First-principles data

Crystal, Space group, Case, Functional, Remark, E_vac − E_F [eV], measured
V3Mo, Cmcm, "(010) surface, 4.2 Å film", PBEsol, -, 4.62, -
Zr4N, Cmce, "(110) surface, 8.4 Å thin film", r²SCAN, -, 3.03, -
NiAgCu2, R-3m, "(11-20) surface, 5.2 Å thin film", LDA, -, 4.35, -
RuNiSi, -, "(001) film, about 10 Å thick (on the ordered crystal's own axes), with Pd for the outermost Ni", HSE06, -, 4.60, -
V2MnPd8, -, "(100) film, approximately 13 Å thick, indexed in the ordered unit cell, with Ag on the outermost Pd sites", PBEsol, doubtful, 4.04, -
VMn2Zn, P4/mmm, "(110) surface, 4.1 Å film", r²SCAN, doubtful, 4.55, -
ScZrCu4Ga2, P-6m2, "(11-20) surface, 10.4 Å film", HSE06, -, 4.39, -
MnP-type IrSi, Pnma, "(010) surface, 9.7 Å thin film", r²SCAN+SOC, -, 4.91, IrSi (Pnma): work function = 5.08 eV (photoemission in UHV)
LaIr2In2, I4/mmm, "(100) surface, 8.6 Å thin film", vdW-DF-cx, -, 3.76, -
L12 MnPd3, -, "(111) surface, 11.1 Å thin film", MVS, -, 4.64, -
Ba4Mg3Ag, P4/mmm, "(110) surface, 14.8 Å film", LDA, -, 1.45, -
Hf3Zr2S8Te2, -, "Nb substituting for Zr (next to 6 S) in a sheet, 1 in 4", r²SCAN, -, 5.19, -
Ir4Rh4Ni, I4/mmm, "(110) surface, 11.3 Å film", r²SCAN+rVV10, -, 5.34, -
FeCoSi, Pnma, "(010) surface, 5.6 Å thin film", HSE06, doubtful, 4.69, -
Mn3Rh, Pm-3m, "(111) surface, 4.1 Å thin film", PBEsol, -, 5.08, -
SrPd2P4, -, "(100) film, approximately 10 Å thick, indexed in the ordered unit cell, with Sb on the outermost P sites", PBEsol, -, 4.03, -
La4YIn5, P4/mmm, "(110) surface, 5.4 Å thin film", PBEsol, -, 2.97, -
V4Pd, Fmmm, "(100) surface, 6.1 Å thin film", r²SCAN, doubtful, 3.92, -
CoAgCu2, R3m, "(11-20) surface, 3.9 Å thin film", PBEsol, -, 4.47, -
Zr2ZnC, Cmcm, "(001) surface, 9.1 Å thin film", PBEsol, -, 3.85, -
Au8CuIn2, Immm, "(001) surface, 17.7 Å thin film", HSE06, -, 4.46, -
Y3ScIn4, P4/mmm, "(110) surface, 7.7 Å thin film", HSE12s, -, 3.80, -
Fr2WBr6, -, "(111) film, approximately 12 Å thick, indexed in the ordered unit cell, with Cl on the outermost Br sites", BEEF-vdW, -, 3.90, -
TaMo6, R-3m, "(0001) surface, 12.7 Å thin film", r²SCAN, -, 4.02, -